Computed values

CaCl2-type platinic oxide | PBEsol | compression modulus 230 GPa [expt.: PtO2 (Pa-3): bulk modulus 314 GPa]
KLiMg₃O₄ (space group No. 8) | LDA | electron band mass 0.38 m₀
MoWO₆ (space group No. 85) | HSE06 | Γ-point frequency of the computational cell's topmost phonon branch 1090 cm-1
distrontium silicate (space group No. 139) | HSE06 | calculated band gap Eg 5.81 eV